{"formula": "O5 Ta2", "sg": "I4/mmm", "case": "at 6 GPa", "expt.": "O5 Ta2 (Amm2) at ambient pressure: band gap 4.0 eV (powder, diffuse reflectance)", "xc": "HSE06@PBE", "calculated lowest direct bandgap [eV]": 3.581}
{"formula": "Ag5 In3 Sb4", "sg": "Pmm2", "case": "+1.6% biaxial strain in the (001) plane, other dimensions held", "xc": "PBEsol", "calculated band gap [eV]": 0.00}
{"formula": "Mg2 O3 Zn1", "sg": "P-3m1", "xc": "PBEsol+U", "calculated band gap [eV]": 3.45}
{"formula": "As1 Ba1 P1 Pd2", "sg": "P4/mmm", "case": "+2% biaxial strain in the (001) plane", "xc": "PBE", "calculated band gap [eV]": 0.00}